HSE predicts that Cd2Zn4S2TeSe3 (Cm) (under uniaxial strain of +1% in the [001] direction) has a cell volume per atom of 24.9 Å³/atom.

SevenNet-l3i5 (machine-learned potential) predicts that FeCu12In3 (P4/mmm) (under uniaxial strain of +4.5% in the [100] direction) has a cell volume per atom of 13.9 Å³/atom.

GGA-PBEsol gives IrPt5 (C2/m) (at a pressure of 16 GPa) a cell volume per atom of 14.2 Å³/atom.

r²SCAN predicts that LuNbSe4 (C2/c) has a cell volume per atom of 24.2 Å³/atom.

MACE-MPA-0 (machine-learned potential) predicts that wurtz-stannite CZSiS (under uniaxial strain of -0.75% in the [001] direction) has a cell volume per atom of 18.4 Å³/atom. Experiment gives unstrained Cu2ZnSiS4 (Pmn21) a volume of 18.26 Å³/atom (296 K, diffraction).

r²SCAN predicts that brookite titanium(IV) oxide (Pbca) has a cell volume per atom of 10.8 Å³/atom. In the lab, it shows a volume of 10.72 Å³/atom (diffraction).

PET-OMAD-S (machine-learned potential) predicts that MgPtNiIn (F-43m) (+2% uniaxial strain along [111]) has a cell volume per atom of 15.6 Å³/atom.

vdW-DF3-opt1 gives TiNb3P4 (Pmm2) a cell volume per atom of 15.0 Å³/atom.

GGA-PBEsol gives LiLuNiPb (F-43m) a cell volume per atom of 16.9 Å³/atom.

DFT-LDA gives KTaO3 (Pm-3m) a cell volume per atom of 12.2 Å³/atom. Experimentally, KTaO3 (Pm-3m) has a volume of 12.69 Å³/atom (298 K, diffraction).

SevenNet-l3i5 (machine-learned potential) predicts that SrAl2SnO6 (R32) has a cell volume per atom of 10.7 Å³/atom.

HSE03 gives θ-TaN (P-6m2) a cell volume per atom of 10.7 Å³/atom. When TaN (P-6m2) is measured, the volume is 10.78 Å³/atom (diffraction).